Computed values

Heusler ZrPd2Al in Fm-3m was studied in LDA, where its volume per atom equals 15.9 Å³ per atom.

cubic ZnSe (+1% [001] uniaxial strain) was studied in rSCAN, where its volume per atom equals 22.7 Å³ per atom. Measurements on unstrained ZnSe (F-43m) find a volume of 22.55 Å³/atom (diffraction).

Within rigid-ion Morse (force field), Mg2SiO4 in Fd-3m (+0.8% uniaxial strain along [001]) is found to have a volume per atom of 9.7 Å³ per atom. In the lab, unstrained Mg2SiO4 (Fd-3m) shows a volume of 9.36 Å³/atom (diffraction).

Within GGA-PBEsol, HfWSi in #156 is found to have a volume per atom of 17.4 Å³ per atom.

AlB2 in P6/mmm was studied in LDA, where its volume per atom equals 8.2 Å³ per atom.

Within r²SCAN, K in Im-3m (-0.8% biaxial strain in the (110) plane) is found to have a volume per atom of 75.8 Å³ per atom. Experimentally, unstrained K (Im-3m) has a volume of 71.77 Å³/atom (66 K, diffraction).

Within PET-OMAD-S (machine-learned potential), anatase TiO₂ in #141 is found to have a volume per atom of 11.3 Å³ per atom. Experimentally, TiO2 (I41/amd) has a volume of 11.36 Å³/atom (diffraction).

zinc-blende GaAs (under biaxial strain of +1.5% in the (001) plane) was studied in Tersoff (force field), where its volume per atom equals 23.0 Å³ per atom. Experimentally, unstrained GaAs (F-43m) has a volume of 22.59 Å³/atom (diffraction).

Within GGA-PBE, WTiN in #160 is found to have a volume per atom of 12.3 Å³ per atom.

Within PET-MAD-S 1.6 (machine-learned potential), fluorite-type TiH₂ (under biaxial strain of -1% in the (001) plane) is found to have a volume per atom of 7.2 Å³ per atom. Experimentally, unstrained TiH2 (Fm-3m) has a volume of 7.42 Å³/atom (diffraction).

hexagonal H₂CdO₂ (under biaxial strain of +1% in the (0001) plane) was studied in PBE+D3(BJ), where its volume per atom equals 10.0 Å³ per atom. Experiment gives unstrained H2CdO2 (Cm) a volume of 9.85 Å³/atom (diffraction).

half-Heusler MgNiSb in #216 was studied in LAK, where its volume per atom equals 19.0 Å³ per atom.

wurtzite AlN in #186 (under biaxial strain of -1% in the (0001) plane) was studied in r²SCAN, where its volume per atom equals 10.2 Å³ per atom. In experiments on unstrained AlN (P63mc), the volume is 10.43 Å³/atom (diffraction).

Within GGA-PBEsol, LiBeSb in #129 is found to have a volume per atom of 17.6 Å³ per atom. When LiBeSb (P63mc) is measured, the volume is 16.78 Å³/atom (diffraction).

Within LDA, YCo₂Si₂ in #139 is found to have a volume per atom of 13.9 Å³ per atom.

face-centered tetragonal In (0.5 GPa) was studied in PET-OMAD-S (machine-learned potential) (remark: doubtful), where its volume per atom equals 25.3 Å³ per atom. Measurements on In (I4/mmm) at ambient pressure find a volume of 26.14 Å³/atom (diffraction).